Computed values

crystal  space group  system  measured  method  remark  result
Sc4Ta2B3C  No. 1  -  -  r2SCAN meta-GGA  -  density of states within about 0.4 eV of the Fermi level 0.587 states/eV per atom; shear modulus (Hill average) 70.14 GPa; Young's modulus (Hill average) 174.4 GPa; energy of mixing from Sc2TaC2 and Sc2TaB2 in the C2/c structure -2.459 meV/atom; Poisson's ratio (Hill average) 0.243; longitudinal speed of sound in a polycrystal 5.806 km/s
Ti5Co  No. 194  -  -  DFT (PBEsol)  -  volume 15.5 Å³ per atom
MnNi2Al3  No. 123  -  -  optPBE-vdW  -  density of states within about 0.2 eV of the Fermi level 0.440 states/eV per atom; spin polarisation near the Fermi level -18.04 %; largest spin moment on one atom 2.030 μB
(010)-oriented Ag2HgSiSe3Te surface  No. 8  16.7 Å thick layer  -  HSE06 hybrid DFT  -  surface energy 0.21 J/m²
(110)-oriented beta-PbO2 surface  -  7.1 Å thick layer  -  HSE06 hybrid DFT  -  electron affinity 7.40 eV
antifluorite Li2O  -  substitutional Re on the Li site, with 2.5% rhenium  undoped Li2O (Fm-3m): band gap 8.0 eV  MS1  doubtful  computed widest gap near the Fermi level 1.765 eV
(110)-oriented La3Zn2Al surface  No. 123  7.8 Å thick layer  -  DFT (PBEsol)  doubtful  density of states within about 0.2 eV of the Fermi level 0.864 states/eV per atom
MnGe2  I4/mcm  Sb substituting for Ge, 1 in 16  -  PBEsol+DMFT  -  largest lasting moment of a d shell in the paramagnet 1.222 μB; largest instantaneous moment of a d shell 2.230 μB
BaRh6Si4  No. 187  substitutional Ga on the Si site (9-fold site), 1 of 12 replaced  -  HSE06 hybrid DFT  -  density of states within about 0.4 eV of the Fermi level 0.263 states/eV per atom
LaBiAl2O6  No. 44  substitutional P on the O site (site 2 of 3), with 4.17% phosphorus  -  r2SCAN meta-GGA  -  lattice constant a 5.410 Å; lattice constant b 7.758 Å; lattice constant c 5.433 Å; mean distance from the doped site to its 2 nearest neighbours 2.253 Å; change in volume per atom 3.674 %
CoPdZrSi2  No. 22  -  -  HISS  -  volume 14.2 Å³ per atom
Ti3Hf2C2N3  No. 5  substitutional O on the C site (next to 2 Hf and 4 Ti), 1 of 10 replaced  -  r2SCAN meta-GGA  -  substitution energy -3.34 eV
LaYPS  R3m  (11-20) surface, 6.1 Å film  -  r²SCAN+D3(BJ)+SOC  -  work function 2.87 eV
(100)-oriented IrAsTe surface  No. 31  17.7 Å thick layer  -  TM  -  work function 4.84 eV
V5MnSi2  No. 115  -  -  r2SCAN meta-GGA  -  lattice constant a 4.609 Å; lattice constant c 4.631 Å
(100)-oriented SrLaAgSe3 surface  No. 11  22.9 Å thick layer  -  HSE06 hybrid DFT  -  computed band gap 1.91 eV
Sc6PtSe5  No. 12  neutral vacant Se site (site 3 of 3), pure-element reservoirs, 36-atom supercell  -  HSE06 hybrid DFT  doubtful: it includes the strain energy of another functional's geometry  formation energy 4.47 eV
(11-20)-oriented Au3Ag2In4 surface  No. 156  9.0 Å thick layer  -  HSE06 hybrid DFT  -  work function 4.31 eV
(100)-oriented MgCdZnS3 surface  No. 44  7.9 Å thick layer  -  r2SCAN meta-GGA  -  electron affinity 3.62 eV
zinc-blende BeSe  -  substitutional Ir on the Be site, 1 of 27 replaced  -  r2SCAN meta-GGA  -  net spin moment of the cell 3 μB; largest spin moment on one atom 1.489 μB
CuIn4  No. 12  neutral N interstitial defect, In-rich environment, 30 atoms per supercell  -  N12  doubtful: it includes the strain energy of another functional's geometry  formation energy 1.01 eV
BaMgPt2In  I-4m2  -  -  optPBE-vdW  -  density of states within about 0.4 eV of the Fermi level 0.476 states/eV per atom
ZrTiO4  -  slab model of the (110) surface, ~7 Å slab cut parallel to the {100} planes of the tetragonal parent structure  -  HSE06 hybrid DFT  -  electron affinity 4.33 eV
CaYPt2  P4/mmm  -  -  BEEF-vdW  -  density of states within about 0.4 eV of the Fermi level 0.431 states/eV per atom
(100)-oriented BaCuCrAs2 surface  No. 119  4.1 Å thick layer  -  HSE06 hybrid DFT  -  magnetic moment 0.60 μB per atom
(010)-oriented CoPt2Ni3 surface  No. 8  3.9 Å thick layer  -  HISS  -  density of states within about 0.2 eV of the Fermi level 0.214 states/eV per atom; spin polarisation near the Fermi level -2.98 %
(010)-oriented Cs2TlAs surface  No. 38  5.6 Å thick layer  -  HLE16  -  electron affinity 1.10 eV
MgZn3Si2O8  C2  neutral Mg-on-Zn antisite (site 1 of 2), 28-atom cell, from the pure elements  -  DFT (PBEsol)  -  formation energy -2.71 eV
YAgS2  C2/m  -  -  DFT (PBEsol)  without LO-TO splitting  highest zone-center phonon 316 cm⁻¹
fergusonite YNbO4  -  substitutional La on the Y site, 1 of 8 replaced  -  DFT (PBEsol)  -  substitution energy 0.46 eV
(10-10)-oriented HfCoAl surface  No. 189  5.9 Å thick layer  -  r²SCAN+rVV10  -  computed band gap 0.00 eV
anti-ThCr2Si2-type La2BiO2  -  substitutional Nb on the Bi site, 1 of 5 replaced  -  vdW-DF3-opt1  -  density of states within about 0.4 eV of the Fermi level 0.386 states/eV per atom